compound  space group  case  theory  remark  result  experiment
hexagonal GaMn3  -  (10-11) surface plane, terminated by 2 Mn over MnGa  r²SCAN  -  magnetic moment within the atomic spheres of the uppermost Mn atoms 3.98 μB  -
Rh2O3(II)-type Al2O3  -  (0 0 1) surface plane, terminated by a half-occupied layer of O over O and Al, from the bulk band edges  r²SCAN  -  conduction band minimum below the vacuum level 1.9 eV  Al2O3 (phase not stated): electron affinity 1.92 eV
monoclinic Hf3O3N2  No. 8  Mn_{Hf}, site 2a at 0.05 0 0.68  r²SCAN with HSE06 band edges  -  acceptor level (0/-1) above Ev 1.29 eV; acceptor level (0/-1) below Ec 3.13 eV; double acceptor level (-1/-2) above Ev 2.67 eV; double acceptor level (-1/-2) below Ec 1.76 eV  -
Ag2P2O7  C2/m  (110) surface, ending in 2 O over Ag, from the bulk band edges  HSE  -  ionization energy 7.5 eV  -
C14 Laves phase Fe2Ti  No. 194  (10-10) surface plane, terminated by Ti2Fe over 2 Fe  r²SCAN  -  magnetic moment within the atomic spheres of the uppermost Fe atoms 3.04 μB; magnetic moment within the atomic spheres of the uppermost Ti atoms 1.35 μB  -
hexagonal Co3CeB2  No. 191  (0001) surface plane, terminated by a half-occupied layer of CeB2 over 3 Co  r²SCAN  -  Δz of surface Ce (positive away from the slab center) 0.24 Å; Δz of surface B (positive away from the slab center) -0.36 Å  -
cubic BN  -  (S_{N} + Si_{B}) complex  HSE  -  net spin magnetic moment ms at defect charge +2 0 μB; net spin magnetic moment ms at defect charge +1 1 μB; net spin magnetic moment ms at defect charge 0 0 μB  -
Ca3C3Cl2  Cmcm  (010) surface, ending in half a plane of Cl over Cl, from the bulk band edges  HSE  -  ionization energy 5.0 eV  -
orthorhombic HgCu2SiSe2S2  No. 42  self-trapped hole (STH)  r²SCAN  no self-trapped carrier was found  energy gain of the trapped state over the delocalized state 0.00 eV  -
SrBi2Ta2O9  I4/mmm  -  r²SCAN  -  cell volume per atom 13 Å³ per atom  volume 13.85 Å³/atom (diffraction)
triclinic MoPrO4Br  No. 2  (1 0 0) surface plane, terminated by O over O and Br  r²SCAN  -  Δz of surface O (positive away from the slab center) -0.09 Å  -
zincblende GaP  No. 216  (Vac_{Ga} + H_{i}) complex  r²SCAN  v_Ga can rearrange into a lower defect  binding energy of the complex (energy cost of separating the pair) for Vac_{Ga} (q = -1) + H_{i} (q = +1) ⇌ (Vac_{Ga}–H_{i}) (q = 0) 2.14 eV; binding energy of the complex (energy cost of separating the pair) for Vac_{Ga} (q = -2) + H_{i} (q = +1) ⇌ (Vac_{Ga}–H_{i}) (q = -1) 2.44 eV; binding energy of the complex (energy cost of separating the pair) for Vac_{Ga} (q = -3) + H_{i} (q = +1) ⇌ (Vac_{Ga}–H_{i}) (q = -2) 2.76 eV  -